Compound & Space group & Case & Functional & Remark & Result & measured \\
\hline
HfSnS₄ & P3̄m1 & +1.6% biaxial (0001) strain at constant perpendicular cell length & PBE+D3(BJ) & - & mean distance to the nearest neighbour 2.573 Å; shortest distance from Hf to its first shell of neighbours 2.557 Å; longest distance from Hf to its first shell of neighbours 2.557 Å & - \\
SiSn & P-3m1 & - & PET-OMAD-S (machine-learned potential) & - & shear modulus (Hill average) 22.10 GPa; Young's modulus (Hill average) 58.16 GPa; elastic constant C11 71.96 GPa; elastic constant C12 33.84 GPa; elastic constant C13 39.20 GPa; elastic constant C33 119.6 GPa & - \\
Pt & Fm3̄m & - & r2SCAN & - & volume 15.4 Å³ per atom & volume 15.09 Å³/atom (diffraction) \\
ordered W₀.₂₅Mo₀.₇₅C & Pmm2 & - & LDA & - & density of states within about 0.2 eV of the Fermi level 0.208 states/eV per atom & - \\
AlCu & R3̄m & uniaxial strain ∥ [0001]: +1.5% & PBE & doubtful & uniaxial stress, positive in tension 3.095 GPa & - \\
ordered GeZr₀.₅Ti₀.₅O₃ & I4mm & - & MACE-MPA-0 (machine-learned potential) & without LO-TO splitting & top optical phonon 845 cm⁻¹ & - \\
LiAuSe & P6₃/mmc & - & BLYP & without LO-TO splitting & top optical phonon 123 cm⁻¹ & - \\
CuSbS2O8 & Pm & - & MACE-MPA-0 (machine-learned potential) & - & shear modulus (Hill average) 19.11 GPa; Young's modulus (Hill average) 48.12 GPa; Poisson's ratio (Hill average) 0.259; longitudinal speed of sound in a polycrystal 3.977 km/s; transverse speed of sound in a polycrystal 2.267 km/s; elastic Debye temperature 310.9 K & - \\
PbHfO₂S & P4/mmm & at 12 GPa & PET-MAD-S 1.6 (machine-learned potential) & - & volume 16.0 Å³ per atom & - \\
Hf2ZrNbO8 & Pmm2 & -0.75% biaxial strain in the (001) plane & revTPSS & - & calculated band gap 0.00 eV & - \\
ordered Mg₀.₅Zn₀.₅O & R3̄m & uniaxial strain ∥ [11̄00]: -1.6% & PBEsol & - & lowest optical phonon at the zone centre (negative if imaginary) 156.7 cm⁻¹; mean electronic relative permittivity 4.012; long-wavelength refractive index (mean over directions) 2.003 & - \\
tetragonal CsO₂ & I4/mmm & (001) biaxial strain, ε = -2% & SevenNet-l3i5 (machine-learned potential) & without LO-TO splitting & top optical phonon 1113 cm⁻¹ & unstrained CsO2 (I4/mmm): highest zone-centre phonon 1134 cm⁻¹ (powder, 295 K, Raman) \\
MgZn₆O₇ & C2/m & - & PBEsol & - & lattice constant a 13.14 Å; lattice constant b 3.019 Å; lattice constant c 7.386 Å; density 6.462 g/cm³; mean distance to the nearest neighbour 2.122 Å; β of the conventional cell 112.0 ° & - \\
Na₂TaNO₆ & R32 & - & PET-MAD-S 1.6 (machine-learned potential) & - & lowest optical phonon at the zone centre (negative if imaginary) -196.7 cm⁻¹ & - \\
sellaite (MgF₂) & - & - & PBE & without LO-TO splitting & top optical phonon 494 cm⁻¹ & highest zone-centre phonon 511.2 cm⁻¹ (rutile, single crystal, 300 K, Raman spectroscopy) \\
Ga4Sb3Bi & P-4m2 & - & PBE & - & lattice constant a 4.440 Å; lattice constant c 12.50 Å; density 5.751 g/cm³; mean distance to the nearest neighbour 2.708 Å; shortest distance from Bi to another atom 2.756 Å & - \\